Calculated properties

trirutile Ta2VO6, start: r²SCAN+U; G0W0@r²SCAN+U with spin-orbit coupling; band gap by G0W0 from r2SCAN+U with spin-orbit coupling: 1.00 eV; splitting of the conduction edge between the spins by G0W0 from r2SCAN+U with spin-orbit coupling: 0.00 eV
monoclinic Ti3Cu3Sb4 (P21/c, No. 14); r²SCAN+rVV10; density: 7.32 g/cm³; energy above competing phases: 41 meV/atom; cohesive energy: 4.16 eV/atom; states at Fermi level: 0.47 per eV per atom
FeTiO3F (Cc); r²SCAN+U; shear modulus: 79 GPa; Young's modulus: 206 GPa
monoclinic SrGa2BiAs (P21/m, No. 11); r²SCAN+rVV10; density: 6.19 g/cm³; energy above competing phases: 50 meV/atom; cohesive energy: 3.30 eV/atom; states at Fermi level: 0.01 per eV per atom
monoclinic TaCo3B2 (P21/m, No. 11); r2SCAN; density: 10.80 g/cm³; energy above competing phases: 112 meV/atom; cohesive energy: 6.06 eV/atom; states at Fermi level: 0.55 per eV per atom
MoRu3 (P63/mmc); r2SCAN; shear modulus: 172 GPa; Young's modulus: 439 GPa
tetragonal YCo (I41/amd, No. 141); r2SCAN; largest atomic moment: 1.38 μB; magnetisation: 0.00 T; size of the spin polarisation at Fermi level: 0.00 %; lead of parallel spins over the best other order: -71 meV per magnetic atom; vs experiment: YCo (amorphous): saturation moment per atom = 0.3 μB (film, 4.2 K)
RbSc2PS2 (P-3m1); r²SCAN+rVV10; net moment: 0.00 μB/atom
NiAs-type MgTe; r2SCAN; bulk modulus: 50 GPa
monoclinic PtSi2P4 (P2/m, No. 10); r²SCAN+rVV10; calculated band gap: 0.00 eV
rhombohedral Cu2O3 (R-3c, No. 167); r2SCAN; net moment: 0.00 μB/atom
cubic TaRe2Al (Fm-3m, No. 225); r2SCAN; energy of formation: -0.29 eV/atom
β-B2O3, (100) facet; r2SCAN; surface energy: 0.81 J/m2; vs experiment: B2O3 (phase not stated): mean surface energy = 0.096 J/m² (solid)
rhombohedral HfVZn2 (R3m, No. 160); r2SCAN; net moment: 0.00 μB/atom
triclinic AlTiS3 (P-1, No. 2); r²SCAN+rVV10; density: 2.94 g/cm³; energy above competing phases: 89 meV/atom; cohesive energy: 4.95 eV/atom; states at Fermi level: 0.13 per eV per atom
triclinic NiB8 (P-1, No. 2); r2SCAN; energy of formation: 0.00 eV/atom
tetragonal Cu4MgO3 (P-4m2, No. 115); r2SCAN; density: 6.29 g/cm³; energy above competing phases: 119 meV/atom; cohesive energy: 4.24 eV/atom; states at Fermi level: 0.20 per eV per atom
Ag2InGaSe4 (I-4); G0W0 with the Wannier-Mott model (from r²SCAN) (remark: with the binding by the Wannier-Mott model); calculated optical gap by G0W0 and the Bethe-Salpeter equation: 1.19 eV; energy of the lowest direct exciton by G0W0 and the Bethe-Salpeter equation: 1.19 eV; vs experiment: AgGa0.5In0.5Se2 (alloy, I-42d): band gap = 1.4 eV (optical transmission edge)
tetragonal NdFeTe3 (P4/nmm, No. 129); HSE06+D3; density: 7.06 g/cm³
cubic GaV4S8 (F-43m, No. 216); r2SCAN; bulk modulus: 81 GPa; vs experiment: bulk modulus = 116.3 GPa (single crystal, 295 K, single-crystal synchrotron X-ray diffraction in a diamond anvil cell)
monoclinic NaSc2O2(PO4) (P21/c, No. 14), ISPIN = 1; r²SCAN+rVV10; calculated band gap: 5.07 eV
zinc blende MgSe (F-43m, No. 216); r2SCAN; energy of formation: -1.47 eV/atom; vs experiment: MgSe (Fm-3m): formation enthalpy = -293 kJ/mol (powder, tabulated experimental enthalpy)
tetragonal SrRu2S5 (I4/mcm, No. 140); r2SCAN; volume: 18.9 Å³/atom
tetragonal Fe3Ir4Ga (P4/mmm, No. 123); r2SCAN; bulk modulus: 254 GPa
NdTh2Sb3Te (Cc); r²SCAN+rVV10; density: 8.66 g/cm³; energy above competing phases: 28 meV/atom
monoclinic MgVBe2 (P2/m, No. 10); r2SCAN; net moment: 0.00 μB/atom
trigonal TlCrTe2 (P-3m1, No. 164); r2SCAN; density: 7.29 g/cm³; energy above competing phases: -18 meV/atom; cohesive energy: 2.97 eV/atom; states at Fermi level: 0.14 per eV per atom
rock-salt CaSe (Fm-3m); the RPA on formation and cohesion (on r²SCAN's orbitals); formation energy by the RPA: -2.29 eV per atom; cohesive energy by the RPA: 4.26 eV per atom; vs experiment: formation enthalpy = -368.2 kJ/mol, or -1.908 eV/atom (B1, 298.15 K), cohesive energy = 191 kcal/mol (298 K)
cubic MnCoRhAs (F-43m, No. 216), (211) facet; r2SCAN; surface energy: 1.51 J/m2
orthorhombic TiGeMoO6 (Cmmm, No. 65); r²SCAN+U; energy of formation: -2.39 eV/atom
orthorhombic CaVO3F (Pmn21, No. 31), ISPIN = 1; r2SCAN; density: 3.25 g/cm³; cohesive energy: 5.84 eV/atom
BiVSiO6 (P1); r²SCAN+rVV10; density: 5.59 g/cm³; energy above competing phases: 36 meV/atom; cohesive energy: 5.70 eV/atom